Calculated properties

Formula, Symmetry, Method, Result, experimental value
V8Al3, "C2/m, monoclinic", DFT-r2SCAN, largest site-resolved magnetic moment 0.82 Bohr magnetons; magnetic polarization J 0.00 T; unsigned degree of spin polarisation at EF 0.00 %; min(E_non-FM) − EFM -9 meV per magnetic atom, -
LiFeOF2, C2/c, r2SCAN+U, largest site-resolved magnetic moment 4.03 Bohr magnetons; magnetic polarization J 0.00 T; min(E_non-FM) − EFM -22 meV per magnetic atom, -
Heusler Co2ZrSn, Fm-3m, DFT-r2SCAN, largest site-resolved magnetic moment 1.25 Bohr magnetons; magnetic polarization J 0.38 T; unsigned degree of spin polarisation at EF 100 %; min(E_non-FM) − EFM 119 meV per magnetic atom, "saturation moment per atom 0.45 μB (polycrystal, SQUID magnetometry)"
Ti3Co2Ga3, "P-62m, hexagonal", DFT-r2SCAN, largest site-resolved magnetic moment 0.90 Bohr magnetons; magnetic polarization J 0.00 T; unsigned degree of spin polarisation at EF 0.00 %; min(E_non-FM) − EFM -31 meV per magnetic atom, -